Computed values

r²SCAN predicts that cubic LuIn$_3$ [Pm$\bar{3}$m, No. 221] has a computed bandgap energy of 0.00 eV. As measured, it has a band gap of 0 eV (AuCu3 type, a metal, no gap).
LDA predicts that a (11$\bar{2}$0)-oriented surface of rhombohedral PbSnSeTe [R3m, No. 160] (film 8.8 angstroms in thickness) has a computed bandgap energy of 0.68 eV.
PBE+D3(BJ) predicts that a (11$\bar{2}$0)-oriented surface of hexagonal CaGe$_2$ [P6$_3$mc, No. 186] (film 8.0 angstroms in thickness) has a computed bandgap energy of 0.39 eV.
PBEsol gives the (10-10) surface of NiAs-type VP [P63/mmc] (5.4 Å film) a computed bandgap energy of 0.00 eV.
HSE06 predicts that a sheet of SiC [P-6m2] (1 layer) has a computed bandgap energy of 3.35 eV. Experiment gives bulk SiC (4H, P63mc) a band gap of 3.2 eV (298 K).
HSE06@PBE predicts that a (11$\bar{2}$0)-oriented surface of rhombohedral TlYS$_2$ [R$\bar{3}$m, No. 166] (film 5.9 angstroms in thickness) has a computed bandgap energy of 1.87 eV.
r²SCAN predicts that a (010)-oriented surface of monoclinic TiSiN$_2$O [Cc, No. 9] (film 8.7 angstroms in thickness) has a computed bandgap energy of 2.10 eV.
HSE06@PBE gives anatase HfO$_2$ a computed bandgap energy of 6.29 eV. In the lab, HfO2 (phase not stated) shows a band gap of 5.93 eV.
PBE predicts that a (010)-oriented surface of orthorhombic RhIrO$_4$ [Cmmm, No. 65] (film 9.5 angstroms in thickness) has a computed bandgap energy of 0.00 eV.
HSE06@PBE gives orthorhombic GeSiO$_4$ [Pmn2$_1$, No. 31] a computed bandgap energy of 4.72 eV.
rev-vdW-DF2 predicts that a sheet of InGaS2 [R3m] (1 layer) has a computed bandgap energy of 1.80 eV.
PBE0@PBE gives a 2D form of monoclinic Ge$_2$SSe [P2$_1$/m, No. 11] (N = 2 layers) a computed bandgap energy of 2.31 eV. Measurements on bulk Ge2SSe (alloy, Pnma) find a band gap of 1.38 eV (polarised absorption and photoreflectance).